Computed values

We ran PBE+D3(BJ) on HfZrSeS₅ (Pm) and found that its theoretical energy gap is 0.63 eV. We ran GGA-PBE on Ti₄GaAlC₂ (P-6m2) and found that its near-Fermi-level density of states (DOS, window half-width ≈ 0.4 eV) is 0.396 states/eV per atom. When ZrMo₂WTe₈ (Pm) is calculated with r2SCAN+SOC (remark: doubtful: it includes the strain energy of another functional's geometry), the mixing energy relative to ZrMo₃Te₈ and ZrW₃Te₈ in the Pm structure is -1.511 meV atom⁻¹. We ran SevenNet-l3i5+D3(BJ) (machine-learned potential) on ferroelectric lithium metaniobate and found that its atomic volume is 10.8 A^3/atom. Measurements on LiNbO3 (R3c) find a volume of 10.62 Å³/atom (300 K, diffraction).